With MS1, we obtain for the Sc_Ni defect in L12 Ni3Ge (space group Pm-3m) (1 of 24 replaced) an average DOS within approximately ±0.4 eV of the Fermi level of 0.605 states/eV per atom.
With PBEsol, we obtain for the V_Pt[0] defect in CaPt2O4 (space group P42/mmc) (28 atoms per supercell) an average DOS within approximately ±0.4 eV of the Fermi level of 0.726 states/eV per atom.
With vdW-DF-C09, we obtain for Rh substituting for Ir in LaCuIrGe2 (space group I-4m2) (1 in 5) an average DOS within approximately ±0.4 eV of the Fermi level of 0.651 states/eV per atom.
Calculations on a neutral Rh-on-Al antisite (8-fold site) in Rh3CoAl4 (space group P4/mmm) (32-atom cell) with HSEsol yield an average DOS within approximately ±0.4 eV of the Fermi level of 0.216 states/eV per atom, a spin polarization near the Fermi level of 27.83 %, a total spin moment ms of the cell of 4.87 μB and a largest atomic spin magnetic moment of 1.172 μB.
Calculations on a neutral Al interstitial in BaAuAl6 (space group P4/mmm) (32-atom cell) with SCAN+rVV10 yield an average DOS within approximately ±0.4 eV of the Fermi level of 0.261 states/eV per atom.
Calculations on the Cd_Al defect in CoAl2 (space group P4/mmm) (1 of 16 replaced) with mBEEF yield an average DOS within approximately ±0.4 eV of the Fermi level of 0.410 states/eV per atom.
With r2SCAN, we obtain for the Mg_Zr defect (6-fold site) in Zr3AlC2 MAX phase (1 of 24 replaced) an average DOS within approximately ±0.4 eV of the Fermi level of 0.271 states/eV per atom.
Calculations on Pd substituting for Cu in LaCu2Al3 (space group P6/mmm) (1 in 18) with PBEsol yield an average DOS within approximately ±0.4 eV of the Fermi level of 0.332 states/eV per atom.
With vdW-DF3-opt2, we obtain for the Bi_Si defect in Sc6PdSi2 (space group P31m) (1 of 6 replaced) (remark: doubtful: the cells may differ in a second way, such as a distortion that only some of them made, so their differences needn't come from the stated change) an average DOS within approximately ±0.4 eV of the Fermi level of 1.223 states/eV per atom.
With WC, we obtain for D019 Fe3Ge (space group P63/mmc) an average DOS within approximately ±0.4 eV of the Fermi level of 0.739 states/eV per atom, a spin polarization near the Fermi level of -23.61 % and a largest atomic spin magnetic moment of 2.289 μB. In the lab, Fe3Ge (P63/mmc) shows an ordered moment of 2 μB (hexagonal kagome, Mn3Sn type, for Fe).
With optB88-vdW, we obtain for the Cl_O defect (next to 3 Ir) in TiIr3O8 (space group R-3) (1 of 16 replaced) an average DOS within approximately ±0.4 eV of the Fermi level of 0.492 states/eV per atom.
With BLYP, we obtain for the V_Pt[0] defect (site 2 of 4) in HfMn2Pt9 (space group P4/mmm) (24 atoms per supercell) an average DOS within approximately ±0.4 eV of the Fermi level of 0.684 states/eV per atom, a spin polarization near the Fermi level of 26.30 %, a total spin moment ms of the cell of 16.56 μB and a largest atomic spin magnetic moment of 3.790 μB.
With PBEsol, we obtain for the Sb_Nb defect (site 2 of 2) in HfNb2V3N6 (space group P3m1) (1 of 8 replaced) an average DOS within approximately ±0.4 eV of the Fermi level of 0.411 states/eV per atom.
With HSE06, we obtain for the As_Au defect in B11 TiAu (space group P4/nmm) (1 of 16 replaced) an average DOS within approximately ±0.4 eV of the Fermi level of 0.360 states/eV per atom.
With HSE06, we obtain for LiTi3O6 (space group R3) an average DOS within approximately ±0.4 eV of the Fermi level of 0.086 states/eV per atom, a spin polarization near the Fermi level of 46.82 % and a largest atomic spin magnetic moment of 0.511 μB.
With SCAN+rVV10, we obtain for Cu substituting for Ru (site 1 of 4) in Ru7Ir3 (space group P-6m2) (4.76% Cu) an average DOS within approximately ±0.4 eV of the Fermi level of 0.835 states/eV per atom.
With PBEsol, we obtain for ordered SrPd2In0.5Ga0.5 (space group C2/c) an average DOS within approximately ±0.4 eV of the Fermi level of 0.373 states/eV per atom and a mixing enthalpy with respect to Pmmn SrPd2In and Pmmn SrPd2Ga of 1.425 meV per atom.
Calculations on La2SnGe2 (space group P4/mbm) with MS-PBEl yield an average DOS within approximately ±0.4 eV of the Fermi level of 0.451 states/eV per atom.
Calculations on Ti7Nb3Ga3Sb3 (space group P-62m) with r2SCAN+SOC (remark: doubtful: the average over energy may be far from the value at the Fermi level itself, and can even change the other way) yield an average DOS within approximately ±0.4 eV of the Fermi level of 0.783 states/eV per atom.
With LDA, we obtain for the Au_Cu defect (site 3 of 3) in AgCu3Zn4 (space group P4/mmm) (1 of 12 replaced) an average DOS within approximately ±0.4 eV of the Fermi level of 0.254 states/eV per atom.
With N12, we obtain for the Ga_Pt[0] defect in Ir3PtGa4 (space group P4/mmm) (32 atoms per supercell) an average DOS within approximately ±0.4 eV of the Fermi level of 0.334 states/eV per atom.
With r2SCAN, we obtain for Ca4MgIn3 (space group R-3m) an average DOS within approximately ±0.4 eV of the Fermi level of 0.470 states/eV per atom, a polycrystalline shear modulus in the Voigt-Reuss-Hill approximation of 22.77 GPa, a modulus of elasticity (Hill average) of 56.20 GPa, an elastic tensor component C11 of 77.54 GPa, an elastic tensor component C12 of 19.35 GPa and an elastic tensor component C13 of 8.83 GPa.
With HSE06, we obtain for hexagonal Pd2Si an average DOS within approximately ±0.4 eV of the Fermi level of 0.168 states/eV per atom, a modulus of elasticity (Hill average) of 167.4 GPa, an elastic tensor component C11 of 268.0 GPa, an elastic tensor component C12 of 176.0 GPa, an elastic tensor component C13 of 171.4 GPa and an elastic tensor component C33 of 216.5 GPa.
Calculations on ZrIBr2 (space group Cmcm) with rVV10 yield an average DOS within approximately ±0.4 eV of the Fermi level of 0.652 states/eV per atom.
Calculations on Nb substituting for W in WMoNi2 (space group P4/mmm) (1 in 8) with PBEsol yield an average DOS within approximately ±0.4 eV of the Fermi level of 0.936 states/eV per atom.
With HSE06, we obtain for MnP-type PdGe (space group Pnma) an average DOS within approximately ±0.4 eV of the Fermi level of 0.226 states/eV per atom.
With rVV10, we obtain for the S_Te defect (site 4 of 4) in Mo3VSe4Te4 (space group P3m1) (8.33% S-doped) (remark: doubtful: the moment doesn't fit the electron count, so bands are partly filled on this k-mesh) an average DOS within approximately ±0.4 eV of the Fermi level of 0.211 states/eV per atom, a spin polarization near the Fermi level of -17.79 %, a total spin moment ms of the cell of 2.686 μB and a largest atomic spin magnetic moment of 0.868 μB.
Calculations on the Si_Ti defect in MoSi2-type Ti2Pd (space group I4/mmm) (1 of 18 replaced) with r2SCAN yield an average DOS within approximately ±0.4 eV of the Fermi level of 0.725 states/eV per atom.
With r2SCAN+D4, we obtain for Cu3AsS4 (space group P-43m) an average DOS within approximately ±0.4 eV of the Fermi level of 0.347 states/eV per atom.
Calculations on the V_Se[0] defect (site 2 of 4) in PtSeTe (space group P3m1) (36 atoms per supercell) with r2SCAN+SOC yield an average DOS within approximately ±0.4 eV of the Fermi level of 0.373 states/eV per atom.
With PBEsol, we obtain for the H_i[0] defect in Pd4Au2Ag (space group P1) (28 atoms per supercell) an average DOS within approximately ±0.4 eV of the Fermi level of 0.952 states/eV per atom.
With PBEsol, we obtain for the In_Ga defect in LaCo3Ga2 (space group P6/mmm) (1 of 12 replaced) an average DOS within approximately ±0.4 eV of the Fermi level of 1.073 states/eV per atom, a spin polarization near the Fermi level of -18.63 % and a largest atomic spin magnetic moment of 0.446 μB.